First-principles data

According to hybrid DFT (HSE06), orthorhombic EuLiPSe4 (Ama2) has a mean atomic volume of 26.6 A^3/atom.
At the DFT-LDA level, hexagonal Ba3NiO9Sb2 (P63mc) shows a mean atomic volume of 13.3 A^3/atom. Experiment gives Ba3NiO9Sb2 (P63mc) a volume of 14.15 Å³/atom (diffraction).
According to MS2, Ba (Im-3m) has a mean atomic volume of 63.6 A^3/atom. In experiments on it, the volume is 62.50 Å³/atom (5 K, diffraction).
At the DFT (r2SCAN) level, tetragonal AuHf (P4/nmm) shows a mean atomic volume of 19.3 A^3/atom.
According to DFT (r2SCAN), monoclinic B5BaKO9 (P21/c) has a mean atomic volume of 12.5 A^3/atom. Experiment gives it a volume of 12.29 Å³/atom (296 K, diffraction).
According to PBE0, body-centered tetragonal In has a mean atomic volume of 26.5 A^3/atom. In the lab, it shows a volume of 25.49 Å³/atom (diffraction).
At the hybrid DFT (HSE06) level, alpha-KHF2 (I4/mcm) shows a mean atomic volume of 13.9 A^3/atom. In the lab, KHF2 (I4/mcm) shows a volume of 13.68 Å³/atom (diffraction).
According to DFT (r2SCAN), triclinic K2Mn(SO4)2·2H2O (P-1) has a mean atomic volume of 11.8 A^3/atom. As measured, it has a volume of 11.94 Å³/atom (diffraction).
According to r2SCAN+D3, monoclinic KS8Sb5 (Pc) has a mean atomic volume of 25.8 A^3/atom.
According to DFT (r2SCAN), beta-Ga2Se3 has a mean atomic volume of 25.2 A^3/atom. In experiments on Ga2Se3 (Cc), the volume is 24.56 Å³/atom (diffraction).
At the rVV10 level, rock-salt SrTe (Fm-3m) shows a mean atomic volume of 38.0 A^3/atom.
At the rVV10 level, fcc Cu shows a mean atomic volume of 12.1 A^3/atom. Measurements on it find a volume of 11.79 Å³/atom (293 K, diffraction).